tetragonal ordered Hf2Mo0.5W0.5Pb (space group P4/mmm, no. 123)
functional: HSE06 hybrid DFT
electronic density of states near the Fermi level (within about 0.2 eV): 0.307 states/eV per atom

In3GaAl2As6 (space group Cm)
functional: DFT (PBEsol)
direction-averaged hole mass m_h (harmonic mean): 0.078 m_e
Voigt–Reuss–Hill shear modulus: 32.88 GPa
polycrystalline Young's modulus (Hill): 84.21 GPa
optical transition energy (median): 3.437 eV
Voigt-Reuss-Hill Poisson ratio ν_VRH: 0.280

hexagonal LiCoO2 (space group P63/mmc, no. 194)
functional: mBEEF
formation enthalpy: -1.84 eV per atom
observed: LiCoO2 (R-3m): formation enthalpy = -678.1 kJ/mol (powder, 298 K, high-temperature oxide melt drop solution calorimetry)

24R-SiC (space group R3m, no. 160)
functional: DFT (PBEsol)
CBM effective mass: 0.45 m_e
observed: SiC (α, wurtzite, P63mc): electron mass = 0.6 m_e

tetragonal PdNi2Si2 (space group I4/mmm, no. 139), under an applied pressure of 6 GPa
functional: WC
electronic density of states near the Fermi level (within about 0.2 eV): 0.592 states/eV per atom

tetragonal Ir2PtPd (space group P4/mmm, no. 123)
functional: HSE06 hybrid DFT
remark: without LO-TO splitting
top zone-centre optical mode: 210 cm^-1

monoclinic C5H10N2O6 (space group P21, no. 4)
functional: r2SCAN+D3(BJ)
theoretical band gap E_g: 5.35 eV

Ta3W2Ru3 (space group Imm2)
functional: PET-OMat-S (machine-learned potential)
V/N: 16.1 Å3/atom

hexagonal CaLiAs (space group P-6m2, no. 187)
functional: DFT-LDA
Voigt–Reuss–Hill shear modulus: 32.47 GPa
polycrystalline Young's modulus (Hill): 79.91 GPa
elastic stiffness c11: 113.5 GPa
elastic stiffness c12: 31.87 GPa
elastic stiffness c13: 14.16 GPa

cubic Pt2Si (space group Fm-3m, no. 225)
functional: optB86b-vdW
electronic density of states near the Fermi level (within about 0.2 eV): 0.594 states/eV per atom
average v_F: 5.023 10⁵ m/s

monoclinic MnRhCl6 (space group C2, no. 5), UUD spin structure
functional: HSE06 hybrid DFT
max. atomic spin moment m_s: 3.909 Bohr magnetons
energy relative to the ferromagnetically initialized state: 0.552 meV per Mn atom

Hg5ZnSe3Te3 (space group P3m1)
functional: Stillinger-Weber (force field)
remark: without LO-TO splitting
top zone-centre optical mode: 285 cm^-1